Simulation summary

[r²SCAN+rVV10] ordered InTe0.5Se0.5 (P3m1): directional harmonic mean hole mass ⟨1/mh*⟩⁻¹ = 0.158 mₑ
[PET-MAD-S 1.6 (machine-learned potential)] CdO (cadmium oxide) (P63mc): average volume per atom = 16.2 Å^3/atom; vs measured: CdO (Fm-3m): volume 12.95 Å³/atom (diffraction)
[HSE] Hf3TaAl2C2 (P-6m2) (remark: doubtful: it includes the strain energy of another functional's geometry): E − E(P3m1 ordering) = 0.731 meV/atom
[PET-OMAD-S (machine-learned potential)] Cd4 Hg1 S6 Zn1 (P3m1): bulk elastic modulus = 61 GPa
[HSE] KNaSr2Cl6 (R3), -0.8% biaxial strain in the (10-10) plane: average volume per atom = 31.4 Å^3/atom
[MN12-SX] Mo1 Rh1 (P4/mmm), -2.4% (001) biaxial strain: calculated band-gap energy = 0.00 eV; vs measured: unstrained Mo1 Rh1 (phase not stated): band gap 0 eV (a metal, no gap)
[DFT-LDA] Fe1 H6 Li1 Na2 (P-3m1), ++− spin pattern: calculated band-gap energy = 0.00 eV
[r²SCAN] Al2 As1 In3 N4 (Imm2), -0.8% (001) biaxial strain: D(E) averaged from about 0.2 eV below to about 0.2 eV above EF = 0.079 states/eV per atom, strain energy = 1.069 meV/atom, average in-plane normal stress (+ tensile, − compressive) = -1.282 GPa
[r²SCAN] Co1 V1 (Pm-3m), -1.5% uniaxial strain parallel to [111]: magnetization M = 0.98 μ_B/atom
[BEEF-vdW] Mo1 S2 Se2 Ta1, two-dimensional crystal, uniaxial strain of +4% parallel to the shortest primitive vector: D(E) averaged from about 0.2 eV below to about 0.2 eV above EF = 0.531 states/eV per atom, strain energy = 15.02 meV/atom, σ2D (uniaxial, tensile positive) = 3.542 N/m
[r²SCAN+D3(BJ)] S1 Se1 W1 (P-6m2), +1% (0001) biaxial strain: directional harmonic mean hole mass ⟨1/mh*⟩⁻¹ = 0.673 mₑ, strain energy = 3.157 meV/atom, average in-plane normal stress (+ tensile, − compressive) = 2.670 GPa
[DFT-LDA] Cd8 Pb1 (I4/mmm) (remark: doubtful): D(E) averaged from about 0.2 eV below to about 0.2 eV above EF = 0.302 states/eV per atom
[GGA-PBEsol] Cu1 La3 (Pnma): E_form = -0.04 eV atom⁻¹
[GGA-PBEsol] Au5 P1 Zn1 (P4/mmm): bulk elastic modulus = 142 GPa
[optB86b-vdW] Nb1 Pd1 Si1 (Pnma), [100] axis strained by +2%, remaining dimensions unchanged: calculated band-gap energy = 0.00 eV
[PET-OMat-S (machine-learned potential)] Co4 Mo1 Ta5 (P4/mmm): Hill shear modulus = 64.58 GPa, isotropic Young's modulus in the Voigt–Reuss–Hill (VRH) scheme = 175.1 GPa, C11 = 287.6 GPa, C12 = 171.6 GPa, C13 = 161.5 GPa, C33 = 259.6 GPa
[vdW-DF3-opt1] Ir2PbGa2 (P63/mmc): D(E) averaged from about 0.2 eV below to about 0.2 eV above EF = 0.395 states/eV per atom
[RS-DDH] 2H-YCuO2 (P63/mmc): calculated band-gap energy = 4.39 eV; vs measured: YCuO2 (phase not stated): optical gap 3.5 eV
[MS0] La1 O6 Rh2 (P-31m), +2.4% (10-10) biaxial strain: D(E) averaged from about 0.2 eV below to about 0.2 eV above EF = 0.308 states/eV per atom, spin polarization P close to the Fermi level = -90.06 %, maximum local spin moment = 0.768 Bohr magnetons
[HSE] TiFe2Sn (P4/mmm), on the lattice of TiFe2Al: magnetization M = 0.00 μ_B/atom
[PBEsol+DMFT] Fe5 Mn1 Ni6 (Immm): max. long-lived d moment (PM state) = 3.008 Bohr magnetons, max. d-shell μ_inst = 3.315 Bohr magnetons
[rev-vdW-DF2] Mg2ZnS2Te (P3m1), on the lattice of Mg2SnS2Te: D(E) averaged from about 0.2 eV below to about 0.2 eV above EF = 0.081 states/eV per atom
[HSE] Ba1 K1 P1 (F-43m), -2.4% (110) biaxial strain (remark: doubtful): directional harmonic mean hole mass ⟨1/mh*⟩⁻¹ = 1.211 mₑ
[GGA-PBEsol] Ga1 Hg1 La1 (P63/mmc) (remark: without LO-TO splitting): highest Γ-point phonon frequency = 171 cm-1
[PET-OMAD-S (machine-learned potential)] Ru7In3 (C2/m) (remark: without LO-TO splitting): highest Γ-point phonon frequency = 239 cm-1
[SG4] F5 Na1 (I41/amd), under an applied pressure of 5 GPa: average volume per atom = 11.9 Å^3/atom
[MS-B86bl] Co1 Pd4 Sn5 (P4/mmm): calculated band-gap energy = 0.00 eV
[r²SCAN] ZrNi2Zn3 (P6/mmm): average volume per atom = 14.0 Å^3/atom
[SevenNet-l3i5 (machine-learned potential)] Co1 Fe3 Mn1 (I4mm) (remark: doubtful: it relaxed to a cell whose proportions differ from the given one's by over 8%): Hill shear modulus = 72.05 GPa, isotropic Young's modulus in the Voigt–Reuss–Hill (VRH) scheme = 195.9 GPa, C11 = 302.1 GPa, C12 = 209.8 GPa, C13 = 214.2 GPa, C33 = 238.5 GPa
[GGA-PBEsol] Au1 O2 Sr1 (P4/mmm): C33 = 131.5 GPa, C44 = 25.78 GPa, Poisson's ratio νH in the Hill approximation = 0.315, polycrystalline longitudinal sound velocity = 4.452 km s⁻¹, vt (polycrystal) = 2.314 km s⁻¹, θD from the mean sound velocity = 313.7 K
[MVS] As1 Cu3 Se4 (P-43m): D(E) averaged from about 0.2 eV below to about 0.2 eV above EF = 0.301 states/eV per atom
[r²SCAN] chalcopyrite CuTlTe2, shear strain of +1.12% between the [100] and [001] directions: D(E) averaged from about 0.2 eV below to about 0.2 eV above EF = 0.083 states/eV per atom, strain energy = 0.319 meV/atom, shear stress = 0.281 GPa